DFT results

According to anisotropic Eliashberg theory in r²SCAN, WCo2B4 (space group No. 71) has an anisotropic Migdal–Eliashberg critical temperature T_c calculated with r²SCAN of 0.0 K.
Experimentally, CdTe (F-43m) has a band gap of 1.45 eV (bulk). At the HSE06 hybrid DFT level, zinc-blende CdTe (space group F-43m) shows a computed band-gap energy of 1.51 eV.
At the linear response in r²SCAN level, Ti2InN MAX phase (spin-orbit: if heavy) shows a total EPC strength of 0.45.
At the r2SCAN meta-GGA level, CrThN2 (space group No. 123) shows a mass per unit volume of 9.84 g/cm3, an energy above the convex hull of competing phases of 51 meV/atom, a cohesive energy E_c of 6.12 eV atom⁻¹ and a D(E_F) of 0.55 per eV per atom.
At the HSE06 hybrid DFT level, YInO3 (space group No. 185) shows a computed direct gap E_g^dir of 3.87 eV.
According to r2SCAN meta-GGA, GaAlO3 (space group No. 33) has a formation energy per atom of -2.67 eV atom⁻¹.
Experimentally, RbAs (P212121) has a volume of 34.27 Å³/atom (diffraction). At the HSE06 hybrid DFT level, RbAs (space group P212121) shows a mean atomic volume of 35.5 Å^3/atom.
According to r2SCAN meta-GGA, BaBi2O5 (space group No. 63) (remark: only rough, in a semimetal) has a principal plasma energy ratio ħω_p,mid/ħω_p,max of 0.45.
At the r²SCAN+rVV10 level, Al2Sn4O11 (space group No. 2) shows a computed band-gap energy of 2.63 eV.
At the r2SCAN meta-GGA level, La4Ge2Bi (space group No. 122) shows a principal plasma energy ratio ħω_p,mid/ħω_p,max of 0.68, a total solar absorptance of a smooth, flat surface of 55 %, a daylight transmittance at a film thickness of 10 nm of 32 %, a LSPR quality factor −ε′/ε″ (λ = 633 nm) of 0.00, a reflectivity R(λ = 633 nm) of 41 % and a polarization contrast in reflectance at 633 nm of 1 points.
According to r2SCAN meta-GGA, SnV2O6 (space group No. 162) has a modulus of rigidity (G) of 113 GPa and a Young's modulus of 291 GPa.
According to HSE06 hybrid DFT, La2O2Te (space group I4/mmm) has a computed direct gap E_g^dir of 3.06 eV, a mass per unit volume of 6.52 g/cm3 and an energy above the convex hull of competing phases of -206 meV/atom.